Relaxed structures from a DFT study of Se on C's site in C (Fd-3m)

They can include metastable forms and reference structures, such as a clean host or a free molecule. Learned potentials proposed many of the starting structures, and made any amorphous part.

A periodic cell (C127Se), relaxed in DD-RSH-CAM with forces of up to 0.21 eV/Å left:
128
Lattice="7.1195 -7.1195 0 7.1195 0 7.1195 0 -7.1195 7.1195" pbc="T T T"
C 3.11 -2.227 1.334
C 4.871 -3.961 1.354
C 1.398 -0.53 1.427
C 6.566 -5.505 1.613
C 3.995 -4.879 2.239
C 2.214 -3.115 2.228
C 7.555 -8.475 2.252
C 5.763 -6.609 2.293
C 6.676 -7.542 3.134
C 8.456 -5.762 3.146
C 3.105 -3.999 3.119
C 1.323 -2.235 3.131
C 4.885 -2.216 3.111
C 3.11 -0.438 3.123
C 4.871 -5.764 3.157
C 6.682 -3.947 3.172
C 7.557 -10.231 4.007
C 9.334 -8.452 4.011
C 5.783 -8.444 4.012
C 3.995 -6.663 4.017
C 7.565 -6.661 4.023
C 2.215 -4.89 4.003
C 5.776 -4.875 4.032
C 3.995 -3.111 4.007
C 6.681 -2.276 4.842
C 6.673 -9.337 4.901
C 4.89 -7.557 4.902
C 8.456 -7.557 4.905
C 3.11 -5.784 4.891
C 6.673 -5.775 4.909
C 10.249 -5.785 4.906
C 1.323 -3.988 4.883
C 4.885 -4.007 4.903
C 8.462 -4.005 4.901
C 3.105 -2.223 4.895
C 4.871 -0.458 4.857
C 7.555 -11.986 5.762
C 5.783 -10.225 5.794
C 9.334 -10.227 5.786
C 11.114 -8.463 5.775
C 3.999 -8.449 5.788
C 7.562 -8.447 5.791
C 2.224 -6.673 5.766
C 5.779 -6.669 5.792
C 9.352 -6.672 5.792
C 3.993 -4.894 5.79
C 7.568 -4.894 5.79
C 5.776 -3.136 5.771
C 6.566 -0.717 6.401
C 1.397 -5.693 6.588
C 6.676 -11.103 6.696
C 4.89 -9.335 6.681
C 8.456 -9.333 6.68
C 3.104 -7.559 6.678
C 6.673 -7.558 6.68
C 10.248 -7.562 6.676
C 4.888 -5.783 6.679
C 8.461 -5.783 6.679
C 12.057 -5.804 6.7
C 3.11 -3.996 6.68
C 6.673 -4.013 6.671
C 10.249 -4.01 6.681
C 4.871 -2.261 6.66
C 8.456 -2.25 6.657
C 12.882 -8.517 7.504
Se 7.346 -13.791 7.568
C 9.343 -11.99 7.569
C 5.762 -11.944 7.629
C 3.995 -10.22 7.574
C 7.565 -10.214 7.576
C 11.114 -10.241 7.559
C 2.224 -8.471 7.565
C 5.78 -8.445 7.568
C 9.352 -8.445 7.566
C 3.994 -6.671 7.567
C 7.566 -6.671 7.567
C 11.145 -6.671 7.567
C 5.78 -4.896 7.565
C 9.352 -4.897 7.568
C 7.565 -3.127 7.557
C 12.057 -7.538 8.433
C 6.676 -2.238 8.438
C 8.456 -11.092 8.476
C 6.673 -9.329 8.462
C 10.249 -9.332 8.452
C 4.888 -7.559 8.454
C 8.461 -7.558 8.454
C 3.104 -5.782 8.455
C 6.673 -5.784 8.454
C 10.248 -5.78 8.458
C 4.89 -4.007 8.453
C 8.456 -4.009 8.453
C 11.118 -12.012 9.345
C 9.357 -10.215 9.348
C 12.902 -10.236 9.339
C 3.993 -8.447 9.343
C 7.568 -8.447 9.343
C 11.149 -8.44 9.336
C 5.78 -6.672 9.341
C 9.352 -6.67 9.341
C 7.562 -4.895 9.342
C 9.344 -13.788 9.367
C 7.564 -11.91 9.447
C 5.776 -10.206 9.362
C 10.241 -11.117 10.24
C 8.462 -9.337 10.233
C 12.025 -9.336 10.232
C 6.673 -7.567 10.224
C 10.249 -7.556 10.228
C 4.89 -5.785 10.231
C 8.456 -5.784 10.228
C 6.673 -4.005 10.233
C 11.114 -13.798 11.116
C 9.357 -12.009 11.142
C 12.902 -12.017 11.121
C 7.566 -10.231 11.127
C 11.133 -10.23 11.126
C 5.776 -8.466 11.102
C 9.356 -8.453 11.111
C 7.565 -6.68 11.11
C 12.025 -11.125 12.021
C 10.241 -9.344 12.013
C 8.456 -7.58 11.987
C 6.676 -5.799 11.999
C 12.882 -13.852 12.84
C 7.564 -8.551 12.806
C 11.15 -12.021 12.917
C 9.357 -10.246 12.905
